RuRhCo in P3m1, Zn_Rh defect, 1 in 9 by PBEsol+DMFT → largest long-lived d-shell local moment in the paramagnetic state 0.637 μB, max. instantaneous d moment 1.622 μB
Cd2HgSSe2 in P3m1, As_Se defect (next to 1 Cd and 3 Hg), 1 in 8 by HSE06 (remark: doubtful: it includes the strain energy of another functional's geometry) → ΔE_sub 1.71 eV
La2RuFeSi4 in Amm2, (010) face, 8.4 Å film by HSE06 → computed bandgap energy 0.00 eV
MnN (manganese mononitride) in I4/m, (110) face, 5.3 Å film by LDA → density of states N(E) averaged over approximately E_F ± 0.2 eV 0.927 states/eV per atom
Hf4Ta3NbN4 in I4mm by PBEsol → density of states N(E) averaged over approximately E_F ± 0.4 eV 0.458 states/eV per atom, modulus of rigidity (Hill average) 111.6 GPa, polycrystalline Young's modulus (Hill) 289.1 GPa, alloy formation enthalpy from the P4/nmm parent compounds HfNbN and HfTaN 0.042 meV/atom, Poisson's ratio (Voigt–Reuss–Hill average) 0.295, longitudinal sound speed in the polycrystalline material 5.228 km s⁻¹
LaRhGa4Ge2 in P4/mmm by PBEsol → modulus of rigidity (Hill average) 30.30 GPa, polycrystalline Young's modulus (Hill) 82.12 GPa, elastic tensor component C11 131.8 GPa, elastic tensor component C12 75.47 GPa, elastic tensor component C13 74.89 GPa, elastic tensor component C33 136.2 GPa
BaP3 in C2/m by HSE06 → avg. distance from P to its 2 NNs 2.178 Å
CaSnO3 (calcium tin oxide) in R-3, (11-20) face, 11.0 Å film by HSE06 → computed bandgap energy 3.97 eV; vs experimental value: bulk CaSnO3 (R-3): band gap = 4.4 eV (powder, optical absorption)
HfSnPt2Se8 in P2/m by r²SCAN+rVV10 → lattice parameter a 6.395 Å, b-axis lattice constant 3.766 Å, unit cell dimension c 11.85 Å
HfSeHBr in R3m, sheet, 2 layers by HSE06+D3(BJ) → computed smallest valence-to-conduction band gap at the same k-point 1.764 eV, reciprocal of the direction-averaged inverse hole effective mass 0.505 m_0
ScPdCu3Ni in R3m by PBEsol → computed bandgap energy 0.00 eV
LiAgGa2S4 in I-4 by PBEsol → electron band mass 0.22 m_0
ZrCuGe in I4/mmm, Ga substituting for Ge, 25% Ga by r²SCAN → density of states N(E) averaged over approximately E_F ± 0.4 eV 0.421 states/eV per atom
Fe4Co3 in I4/mmm by PBEsol+DMFT → largest long-lived d-shell local moment in the paramagnetic state 2.390 μB, max. instantaneous d moment 2.666 μB
RbCl2F in P4/mmm, (110) face, 11.2 Å film by PBEsol → IP 6.07 eV
Ga6AlAs7 in C2 by PBEsol → computed max. energy gap near E_F 0.637 eV, computed occupied-unoccupied gap 0.637 eV
Ca2Ir2GaSi in P4mm by AM05 → density of states N(E) averaged over approximately E_F ± 0.4 eV 0.418 states/eV per atom
ScZrSi in P4/nmm by MACE-MPA-0 (machine-learned potential) → heat of formation -0.62 eV atom⁻¹
TeSe2 in C2, neutral Li_i defect, 24-atom cell, Te-rich by SCAN+rVV10 (remark: doubtful: it includes the strain energy of another functional's geometry) → ΔE_f -0.85 eV
Cs3SO4F in P-43m, neutral H_i defect, 36-atom cell, from the pure elements by MACE-MPA-0+D3(BJ) (machine-learned potential) → ΔE_f 2.17 eV
Sr3RhIn3Sn2 in P31m by HSE06 (remark: doubtful: the average over energy may be far from the value at the Fermi level itself, and can even change the other way) → density of states N(E) averaged over approximately E_F ± 0.4 eV 0.450 states/eV per atom
CoNi6Ge in Amm2, far pair by PET-OMat-S (machine-learned potential) → defect–defect interaction energy (negative if attractive) 0.175 eV
rocksalt thorium(IV) carbide in Fm-3m, (001) face, 13.2 Å film by r²SCAN → surface energy γ 0.91 J/m^2
SiBiTe3, neutral Si_Bi defect in a sheet, 30-atom cell by HISS → computed max. energy gap near E_F 0.939 eV, max. atomic spin moment m_s 0.178 μB